crystal, symmetry, theory, result, measured
Ag2AuZn2, Immm, r²SCAN, imaginary part of the dielectric constant due to interband transitions at 0.5 eV 36; imaginary part of the dielectric constant due to interband transitions at 0.75 eV 23; imaginary part of the dielectric constant due to interband transitions at 1 eV 25; imaginary part of the dielectric constant due to interband transitions at 1.25 eV 29; imaginary part of the dielectric constant due to interband transitions at 1.5 eV 21; imaginary part of the dielectric constant due to interband transitions at 2 eV 12, -
K2TlCrI6, R-3, r2SCAN+U+rVV10, m_h* (ab plane) 2.1 m₀; hole effective mass along [001] 2.0 m₀, -
Cs2AgPdBr5, P4/mmm, HSE, theoretical band gap 1.05 eV, -
CsGdP4O12, P2_1/c, r²SCAN, effective density of states for holes at room temperature 1.2e+21 per cm³; energy separation to the next valence band of the same spin 0.00 eV; ΔE to VB top of opposite spin 0.03 eV, -
Ba4Sb2N, I4/mmm, r2SCAN+rVV10, barium 5d density of states at the Fermi energy per eV per barium atom 0.11; antimony 5s density of states at the Fermi energy per eV per antimony atom 0.003; antimony 5p density of states at the Fermi energy per eV per antimony atom 1.04; nitrogen 2p density of states at the Fermi energy per eV per nitrogen atom 0.42, -
NaAgIn2S4, I-4, HSE, theoretical minimum direct band gap 2.22 eV; bandgap calculated with spin–orbit coupling (SOC) 2.22 eV, -
C18H33N3O5, P1, r2SCAN+rVV10, dE_g/dP 76.9 meV/GPa; theoretical dE_g/d ln V -0.85 eV; theoretical V(∂E_g^dir/∂V) -0.73 eV; bulk modulus B 11.1 GPa, -
KLiN2H4S2O6, P2_1, r²SCAN, volume 11.7 Å3/atom, volume = 11.78 Å³/atom (diffraction)
Sc3NiZn2, P4/mmm, r²SCAN, (ρλ)_max (worst transport axis) 11.9 ×10⁻¹⁶ Ω m², -
Y6GeC2S3, C2/m, r²SCAN, ⟨q_Bader⟩(Y) 1.84 e; ⟨q_Bader⟩(Ge) -1.93 e; ⟨q_Bader⟩(C) -2.30 e; ⟨q_Bader⟩(S) -1.50 e, -
ordered Ba0.2Ca0.8Zn, P4/mmm, r²SCAN, R at λ = 450 nm 57 %; R at λ = 550 nm 59 %; R at λ = 633 nm 55 %; R at λ = 650 nm 57 %, -
LiMnNpS4, C2/c, r²SCAN, site-projected magnetic moment of Mn 3.77 μB; site-projected magnetic moment of Np 2.94 μB, -
FeSc2SnO6, P1, HSE, theoretical band gap 2.67 eV, -
K2CeInCl8, P2/m, r2SCAN+U, "conduction-band density-of-states effective mass 9.9 m₀; effective density of states in the conduction band at room temperature 7.8e+20 per cm³; E(next same-spin CB) − E(lowest CB) 0.00 eV; energy separation to the opposite-spin conduction band minimum 0.13 eV; m*_DOS,h 21 m₀; effective density of states for holes at room temperature 2.4e+21 per cm³", -
SrAg2F11, I4/mcm, HSE, theoretical band gap 1.79 eV, -
Ba2Pd6P3, P-62m, r²SCAN, colour parameter L* 72; a* value 3; b* (CIELAB color) -5; C*_ab 6, -